compound  symmetry  case  theory  remark  result  measured
monoclinic SrGeP2O8  C2/m  +0.5% axial strain in the [010] direction  DFT-r2SCAN  -  strain energy E_s 0.224 meV/atom; stress along the uniaxial loading direction (positive for tension) 1.175 GPa  -
3R beta-CuCNS  R3m  -1% axial strain in the [11-20] direction  DFT-PBEsol  -  calculated band gap 2.04 eV  unstrained CuCNS (beta, hexagonal (rhombohedral), R3m): band gap 3.6 eV (powder, UV-visible absorption)
monoclinic SrCa2Cd3O6  C2/m  -  DFT-PBEsol  -  bulk modulus B_0 121 GPa  -
Ti2SbS  R3m  -  DFT (LDA)  -  density of states within about 0.2 eV of the Fermi energy 0.702 states/eV per atom; average electron speed at the Fermi level 3.621 10⁵ m/s  -
monoclinic Y4InGaN6  P2/m  -  DFT-HSE06  -  formation energy -1.13 eV/atom  -
tetragonal C2HgN2  I-42d  P = 0.5 GPa  HSE06+D3(BJ)  -  wavenumber of the lowest-lying optical phonon at the Brillouin zone centre (negative if imaginary) 39.69 1/cm  -
orthorhombic LiZr3  Pmmn  -  MS-PBEl  doubtful: it includes the strain energy of another functional's geometry  formation energy 0.24 eV/atom  -
BaPd2Ag4  I4/mmm  -  DFT-PBEsol  -  bulk modulus B_0 95 GPa  -
MgZn3Se3Te  P3m1  -  WC  -  bulk modulus B_0 56 GPa  -
orthorhombic Ti2PdB2  Cmmm  -  TM  -  calculated band gap 0.00 eV  -
TiCu3  Pm-3m  -  BEEF-vdW  -  formation energy 0.12 eV/atom  -
cubic Zr4C3P  Pm-3m  -  MS0  -  density of states within about 0.4 eV of the Fermi energy 0.212 states/eV per atom; formation energy referenced to the Fm-3m phases of ZrC and ZrP 202.8 meV/atom  -
Na2TlPBr6  R-3  -  optPBE-vdW  doubtful  conduction-band effective mass 0.66 mₑ  -
tetragonal ZrInSe  P4/nmm  -  DFT-r2SCAN  without LO-TO splitting  highest Γ-point phonon frequency 216 1/cm  -
cubic TiTaMnPt  F-43m  -  DFT-HSE06  doubtful: the cell is unstable against strain in DFT  VRH shear modulus G 63.01 GPa; polycrystalline Young's modulus (Hill) 173.1 GPa; elastic stiffness c11 262.7 GPa; elastic stiffness c12 210.4 GPa; elastic stiffness c44 112.0 GPa; Voigt-Reuss-Hill Poisson ratio ν_VRH 0.373  -
cubic SiC2N4  Pn-3m  P = 4 GPa  DFT-HSE06  -  calculated direct band gap 5.556 eV  -